Calculated properties

Crystal & Space group & System & Functional & Remark & Total magnetic moment per atom [μ_B/atom] & experiment \\
\hline
thallium manganese tungsten oxide TlMnW$_2$O$_8$ & P2/c, #13 & - & PBE+U & - & 0.38 & - \\
Fe3Co3PtNi5 & Pm & -1.2% uniaxial strain along [001] & PBEsol & - & 1.35 & - \\
Ba2MgIrO6 & Fm-3m & at 20 GPa & PBE & not the ground state & 0.22 & - \\
yttrium silver nickel oxide Y$_4$AgNiO$_8$ & Cmmm, #65 & - & r²SCAN & - & 0.07 & - \\
CrMoC2 & P4/mmm & on the lattice of CrTaC2 & PBE & - & 0.50 & - \\
Co-Ni-Cu compound CoNiCu & Imm2, #44 & +3% biaxial strain in the (100) plane & WC & - & 0.76 & - \\
niobium tungsten vanadium oxide NbWV$_2$O$_8$ & Cmm2, #35 & +2.4% biaxial strain in the (100) plane, other dimensions held & PBEsol & - & 0.33 & - \\
Fe-Au-Ni compound Fe$_3$AuNi$_8$ & Pmmm, #47 & - & PBE & doubtful & 1.15 & - \\
TiAl3-type VPt$_3$ & - & -1% uniaxial strain along [110] & PBEsol & - & 0.13 & unstrained VPt3 (I4/mmm): saturation moment per atom = 0.025 μB (4.2 K, high-field magnetization to 150 kOe) \\
Cu2MnGaSe4 & I-4 & +0.8% biaxial strain in the (001) plane & PBEsol & - & 0.50 & - \\
VSnS2Se2 & P3m1 & +1.6% biaxial strain in the (0001) plane, other dimensions held & rev-vdW-DF2 & - & 0.17 & - \\
Ti-Co-Ni-Cu compound Ti$_4$CoNiCu$_2$ & P4mm, #99 & - & PBEsol & - & 0.13 & - \\
Co-Pt-Ni compound CoPt$_2$Ni & Cmmm, #65 & - & LDA & not the ground state & 0.00 & - \\
lead strontium ruthenium oxide PbSrRu$_2$O$_6$ & Imm2, #44 & - & LDA & - & 0.25 & - \\
cobalt nickel silicide CoNiSi & F$\bar{4}$3m, #216 & on the lattice of PtNiSi & PBE & - & 0.66 & - \\
yttrium manganese carbide Y$_3$Mn$_8$C$_6$ & Fmmm, #69 & - & PBE & - & 0.00 & - \\
magnesium cadmium manganese oxide MgCd$_3$MnO$_6$ & R$\bar{3}$c, #167 & - & PBE+U & - & 0.00 & - \\
Mn-Pt compound MnPt$_3$ & Pm$\bar{3}$m, #221 & on the lattice of MnCo3 & r²SCAN & - & 1.00 & unstrained MnPt3 (Cu3Au type, Pm-3m): saturation moment per atom = 1.01 μB (0 K, ordered state) \\
Mn-Fe-Pt-Ni compound MnFePtNi & Cmmm, #65 & - & PBEsol & - & 1.69 & - \\
MnSiN$_2$ (manganese silicon nitride) & Pna2$_1$, #33 & +1.2% biaxial strain in the (001) plane & PBEsol & - & 0.00 & - \\
niobium molybdenum vanadium oxide Nb$_2$MoVO$_8$ & Pm, #6 & -2% uniaxial strain along [100] & BLYP & - & 0.15 & - \\
Co-Ag compound CoAg & P$\bar{6}$m2, #187 & - & r²SCAN & - & 0.89 & - \\
NbMo2ReS8 & P3m1 & biaxially strained by -1.5% in the (0001) plane & rev-vdW-DF2 & - & 0.01 & - \\
Cs2KCo2F9 & P63/mmc & - & PBE+U & - & 0.57 & - \\
perovskite strontium ferrate(IV) & - & - & PBE & - & 0.68 & saturation moment per atom = 0.7 μB (in a saturating field, 4 K, pulsed-field magnetization along [111]) \\
Ru-Ni-Ga compound RuNi$_2$Ga & Fm$\bar{3}$m, #225 & - & PBEsol & - & 0.25 & - \\
TiBiFe2O6 & R3 & - & PBE+U & not the ground state & 0.90 & - \\
Ca6MnN5 & P63/mcm & spins ferromagnetic & PBE & - & 0.17 & - \\
iron iridium niobium oxide FeIr$_2$NbO$_8$ & Imm2, #44 & - & PBEsol & - & 0.06 & - \\
MnBiSbTe4 & - & sheet & PBE & - & 0.71 & - \\
gadolinium gold antimonide GdAu$_2$Sb$_2$ & P2$_1$/m, #11 & - & PBE+U & - & 0.00 & - \\
gold indium chromium sulfide AuInCr$_4$S$_8$ & F$\bar{4}$3m, #216 & - & r²SCAN & - & 0.86 & - \\